| Compound | Symmetry | Case | Theory | Remark | Result | experiment |
|---|---|---|---|---|---|---|
| Hf$_{5}$In$_{2}$ | - | (100)-oriented film, around 13 Å thick, {211} surface in the parent cubic setting, substitutional Zr on the outermost Hf sites | DFT (r2SCAN) | - | mean density of states in a window of roughly ±0.2 eV centred on E$_{F}$ 1.044 states/eV per atom | - |
| Mg$_{4}$RhCu | No. 97 | (1 0 0) face, d$_{slab}$ = 6.3 Å | DFT-PBEsol | - | surface formation energy 1.34 J m-2 | - |
| La$_{6}$BiSb$_{3}$Te$_{2}$ | No. 2 | Ba$_\text{La}$ (next to 1 Bi, 3 Sb and 2 Te), on 1 of 18 sublattice sites | DFT (r2SCAN) | - | substitution energy 0.23 eV | - |
| Mo$_{3}$CoNi$_{2}$Si$_{3}$ | No. 44 | (0 1 0) face, d$_{slab}$ = 4.0 Å | DFT (r2SCAN) | - | surface formation energy 2.03 J m-2 | - |
| Pd$_{8}$CuGe$_{2}$ | No. 71 | (0 0 1) face, d$_{slab}$ = 11.5 Å | SOGGA | doubtful: it includes the strain energy of another functional's geometry | surface formation energy 1.81 J m-2 | - |
| Cu$_{2}$STe | No. 99 | - | r²SCAN+D3(BJ) | - | mean density of states in a window of roughly ±0.4 eV centred on E$_{F}$ 0.586 states/eV per atom | - |
| Ba$_{8}$RhPtAg$_{2}$ | No. 10 | - | r²SCAN+SOC | - | mean density of states in a window of roughly ±0.4 eV centred on E$_{F}$ 0.625 states/eV per atom | - |
| hexagonal mercury oxide | - | Be$_\text{Hg}$, Be doping level: 16.7% | hybrid DFT (HSE06) | - | computed widest band gap in the vicinity of the Fermi level 2.561 eV; computed energy of the lowest unoccupied state relative to the highest occupied state 2.561 eV | undoped HgO (Pnma): band gap 1.9 eV (powder) |
| MoMn$_{2}$Al | - | (110)-oriented film, thickness ~8 Å, In replacing the outermost Al atoms | DFT (r2SCAN) | doubtful | net spin moment 1.10 Bohr magnetons per atom | - |
| Ba$_{2}$CaAu$_{3}$Sn$_{4}$ | No. 115 | neutral O$_\text{i}$, 30-atom supercell, elemental reference states | WC | doubtful: it includes the strain energy of another functional's geometry | energy of formation -3.15 eV | - |
| Ti$_{3}$Cu$_{4}$ | No. 139 | Sc$_\text{Ti}$ (10-fold site), on 1 of 15 sublattice sites | r²SCAN+rVV10 | - | substitution energy -0.14 eV | - |
| CeSnS$_{4}$ | No. 123 | - | DFT (r2SCAN) | - | mean density of states in a window of roughly ±0.4 eV centred on E$_{F}$ 0.673 states/eV per atom | - |
| CuInTe2 | I-42d | Zr substituting for Cu, 1 in 8 | DFT (r2SCAN) | doubtful: the moment doesn't fit the electron count, so bands are partly filled on this k-mesh | total spin moment per cell 1.501 Bohr magnetons; maximum local spin moment 0.798 Bohr magnetons | - |
| Cd5Zn3S7Se | P3m1 | neutral Cd vacancy (site 3 of 5), 48-atom cell, from the pure elements | hybrid DFT (HSE06) | doubtful: it includes the strain energy of another functional's geometry | energy of formation 4.94 eV | - |
| AuAlSe$_{2}$ | No. 122 | - | TASK | - | average electron effective mass 0.15 m₀ | - |
| Nb6Mo5Rh | Immm | - | DFT (r2SCAN) | - | computed bandgap energy 0.00 eV | - |
| HfTi$_{4}$NbN$_{6}$ | No. 156 | Sn$_\text{Ti}$ (site 1 of 4), on 1 of 16 sublattice sites | MACE-MPA-0 (machine-learned potential) | - | substitution energy 6.53 eV | - |
| La7YCo3 | P3 | neutral Y-on-La antisite (site 3 of 3), 33-atom cell, from the pure elements | DFT (LDA) | doubtful: it includes the strain energy of another functional's geometry | energy of formation 0.01 eV | - |
| Sc$_{3}$Ru$_{2}$In$_{3}$ | No. 157 | neutral V$_\text{Sc}$, 24-site supercell | DFT (r2SCAN) | - | mean density of states in a window of roughly ±0.4 eV centred on E$_{F}$ 0.684 states/eV per atom | - |
| Ti$_{3}$Ru$_{2}$Cu | No. 123 | neutral Ti$_\text{Cu}$, 24-atom supercell, elemental reference states | r²SCAN+SOC | doubtful: it includes the strain energy of another functional's geometry | energy of formation 0.79 eV | - |
| HfTiV$_{2}$Se$_{8}$ | No. 12 | - | r²SCAN+D3(BJ) | - | lattice parameter a 13.63 Å; lattice parameter b 3.525 Å; unit-cell parameter c 12.24 Å; density 6.062 g/cm3; avg. NN distance r$_{NN}$ 2.537 Å; β angle of the conventional unit cell 116.6 degrees | - |
| In$_{4}$AsSb$_{3}$ | No. 156 | neutral In$_\text{Sb}$ (site 1 of 3), 32-site supercell | DFT (r2SCAN) | - | mean radial displacement of the defect's first coordination shell (positive outward) 0.006 Å; maximum atomic displacement in the host lattice 0.073 Å | - |
| LiSrP | No. 129 | - | DFT (r2SCAN) | - | lattice parameter a 4.372 Å; unit-cell parameter c 6.829 Å | - |
| HfZr$_{2}$Rh$_{2}$NiAl$_{3}$ | No. 38 | (0 1 0) face, d$_{slab}$ = 12.1 Å | vdW-DF3-opt1 | doubtful: it includes the strain energy of another functional's geometry | surface formation energy 2.25 J m-2 | - |